Simulation summary

La4Ti5Si4O22 (space group C2/m) was studied in r2SCAN+U, where its electron effective mass along [010] equals 0.68 m0 and its electron effective mass along a direction 4° from [100] equals 41 m0. CsCl-type MgTb was studied in r2SCAN meta-GGA, where its average Tb Bader charge equals 0.67 e and its average Mg Bader charge equals -0.67 e. Within r2SCAN meta-GGA, F₆Ge₂RbTl (space group C2/c, no. 15) is found to have a shortest Ge–F bond length of 1.82 angstrom, a shortest Tl–F bond length of 2.56 angstrom and a shortest Rb–F bond length of 2.78 angstrom. Within r2SCAN+rVV10, RuSb₆Sn (space group C2/m, no. 12) is found to have a ⟨V_Bader⟩(Ru) of 20.0 Å^3, a ⟨V_Bader⟩(Sn) of 25.0 Å^3 and a ⟨V_Bader⟩(Sb) of 30.1 Å^3. Within r2SCAN meta-GGA, Ca₂Ge₂Ni₃ (space group Pmma, no. 51) is found to have an absorption cross section per unit volume of a small sphere in water from 400 to 700 nm of 25 μm²/μm³ and an absorption cross section per unit volume of a small sphere in water from 700 to 1350 nm of 5.3 μm²/μm³. Within r2SCAN meta-GGA, MgV2Ir3 (space group P4/mmm) is found to have an average Mg Bader charge of 1.60 e, an average V Bader charge of 1.29 e and an average Ir Bader charge of -1.39 e. Within r2SCAN+rVV10 shifted to the HSE06 gap, CuZnCl4 (space group P-1) is found to have a RI (long-wavelength limit) of 1.91, a high-frequency dielectric constant ε_∞ of 3.66, a real refractive index (589 nm) of 1.98, a Δn (long-wavelength limit) of 0.252, a birefringence (λ = 589 nm) of 0.325 and an Abbe no. of 15. Ac₂NpS₆Tl₂ (space group C2/m, no. 12) was studied in r2SCAN+rVV10, where its electron effective mass at 13° from the normal to the bc plane equals 7.6 m0, its electron effective mass along [010] equals 7.8 m0 and its m_e* at 13° from c equals 21 m0. Within r2SCAN+rVV10, BaBi₄Ti₃ (space group Fmmm, no. 69) is found to have a perceptual lightness L* of 74, a CIELAB a* (+ red, − green) of 3, a yellowness (b*) of 6 and a chroma C* of 6. Within r2SCAN meta-GGA, rhombohedral K₂O₃Sn₂ is found to have a volume of 21.3 Å3/atom. When K2O3Sn2 (R-3m) is measured, the volume is 21.28 Å³/atom (diffraction). Al₃Au₂Hf₃Pd (space group P6̄2m, no. 189) was studied in r2SCAN meta-GGA, where its ⟨V_Bader⟩(Hf) equals 14.4 Å^3, its ⟨V_Bader⟩(Pd) equals 29.7 Å^3, its ⟨V_Bader⟩(Au) equals 30.2 Å^3 and its ⟨V_Bader⟩(Al) equals 9.1 Å^3. Within r2SCAN meta-GGA, Ga₂La₂Rh₃ (space group Cmcm, no. 63) is found to have a R(450 nm) of 52 %, a R(550 nm) of 54 %, a R(633 nm) of 57 % and a R(650 nm) of 58 %.